rock-salt HfN(110) slab (Fm3̄m), 12.7 Å thick film by r²SCAN+SOC → electronic density of states near the Fermi level (within about 0.2 eV) 0.423 states/eV per atom
Ca₂O₄Sn (Pbam), Sb_Sn center, substituted fraction x = 1/4 by DFT-LDA → theoretical widest gap in the density of states around EF 2.004 eV, theoretical gap between the highest occupied and lowest unoccupied levels 0.000 eV [experiment: undoped Ca2O4Sn (Pbam): band gap 5.05 eV]
monoclinic Ga₂O₃(100) slab, 12.1 Å thick film by PBE+D3 → IP 7.0 eV
InGaSe2 (P-3m1), Cd substituting for Ga, under -1.2% of biaxial strain in the (0001) plane, 1 in 8 by PBE+D3(BJ) (remark: doubtful) → ΔE_sub 0.9 eV
BiSbSeTe2 (P21/m), sheet, 2 layers by HSE06 hybrid DFT → electron affinity 4.4 eV
CsI(110) slab (Fm3̄m), 13.9 Å thick film by DFT (PBEsol) → surface energy 0.2 J/m2
chlorargyrite (AgCl), Mn_Ag center, substituted fraction x = 1/16 by DFT (PBE) → unit cell dimension a 5.638 Å, average nearest-neighbor distance at the 6-coordinate dopant site 2.562 Å, relative variation of the volume per atom 1.717 %
ordered BiSbSe₀.₅S₁.₅Te, neutral V_Te center (next to 2 Bi and 4 Sb) in a sheet, supercell size: 20 atoms by DFT (PBE) (remark: doubtful) → work function Φ 5.0 eV
CrF2 (P21/c), (010) surface, 6.9 Å film by PBE+U → surface energy 0.9 J/m2
Co₃Si(0001) slab (P6₃/mmc), 7.8 Å thick film by WC (remark: doubtful: it includes the strain energy of another functional's geometry) → surface energy 2.5 J/m2
MgGeO3 (C2/m), (100) surface, 12.4 Å film by HSE06 hybrid DFT → theoretical lowest direct bandgap 4.843 eV [experiment: bulk MgGeO3 (Pbca): optical gap 5.68 eV (polycrystal, 295 K, diffuse reflectance)]
CdSb (Pbca) by WC → atomic volume 29 Å3/atom [experiment: volume 28.46 Å³/atom (diffraction)]
ordered GeSe₀.₅S₀.₅ (Pmc2₁), freestanding sheet, number of layers: 3 by HSE06@PBE (remark: doubtful) → IP 4.7 eV [experiment: GeSe0.5S0.5 (alloy, Pnma): ionisation energy 5.6 eV (XPS)]
HfN₆Nb₄Ta (Pm), O_N center (next to 1 Hf, 3 Nb and 2 Ta), substituted fraction x = 1/12 by DFT (PBEsol) → ΔE_sub -0.8 eV
ScInSiGeO7 (P1) by DFT-LDA → theoretical E_gap 3.4 eV
w-BN (P63mc), neutral B interstitial, 48-atom cell, N-rich by DFT (PBE) (remark: doubtful: the cell isn't fully relaxed) → E_f 13.9 eV
ordered CdTe₀.₅S₀.₅ (P4̄m2), neutral V_Te center, 32-atom cell, chemical potentials of the pure elements by DFT-LDA (remark: doubtful: it includes the strain energy of another functional's geometry) → E_f 2.8 eV
Ga₂N₅Sc₂Y (R3̄m) by HSE06 hybrid DFT → theoretical widest gap in the density of states around EF 2.089 eV, theoretical gap between the highest occupied and lowest unoccupied levels 2.089 eV
Sc4AlGaN6 (C2/m), (010) surface, 13.8 Å film by DFT (PBE) → electron affinity 2.7 eV
Pb₃Se₂Te(100) slab (Immm), 8.9 Å thick film by PW91 → electron affinity 3.6 eV
CN₂Ti₃(010) slab (Cmmm), 12.7 Å thick film by r2SCAN meta-GGA → work function Φ 3.3 eV
MoRu(112̄0) slab (P6̄m2), 9.6 Å thick film by DFT (PBEsol) → surface energy 3.0 J/m2
AlTi(100) slab (P4/nmm), 5.6 Å thick film by DFT (PBEsol) → work function Φ 3.7 eV
Hf2ZrTi2N5 (R-3m) by PET-OMat-S (machine-learned potential) → heat of formation -1.8 eV per atom
GeNiSiZr (Pm) by DFT (PBEsol) → heat of formation -0.5 eV per atom
TiSnS4 (P2/m), sheet, 1 layer by PBE+D3(BJ) → electron affinity 6.3 eV
CoNiCu (Imm2) by DFT (PBEsol) → unit cell dimension a 2.459 Å, b 3.520 Å, c lattice constant 7.412 Å, ρ_calc 9.378 g/cm³, ⟨dNN⟩ 2.450 Å, shortest interatomic contact 2.449 Å
Hf3Ta2S6Se4 (P3m1), P substituting for Se (site 4 of 4), 1 in 12 by PBE+D3(BJ) → unit cell dimension a 3.526 Å, c lattice constant 29.36 Å, average nearest-neighbor distance at the 3-coordinate dopant site 2.552 Å, relative variation of the volume per atom -0.928 %
ordered In₀.₅Ga₀.₅S₀.₅Te₀.₅ (Pmn2₁) by PET-OMAD-S (machine-learned potential) → G_VRH 18.46 GPa, Young's modulus (Voigt–Reuss–Hill average) 45.63 GPa, ν_VRH 0.236, longitudinal sound speed in the polycrystalline material 3.074 km s⁻¹, S-wave velocity of the polycrystalline material 1.807 km s⁻¹, Debye characteristic temperature from elastic data 203.2 K
C₅Hf₂Ta₃(010) slab (Immm), 6.8 Å thick film by DFT (PBEsol) → surface energy 1.8 J/m2
rock-salt CNb(110) slab (Fm3̄m), 11.0 Å thick film by r2SCAN meta-GGA → work function Φ 3.8 eV [experiment: CNb (Fm-3m): work function 4.02 eV (298 K)]
ordered AlSb₀.₇₅As₀.₂₅ (P4̄3m) by SevenNet-0 (machine-learned potential) → atomic volume 28 Å3/atom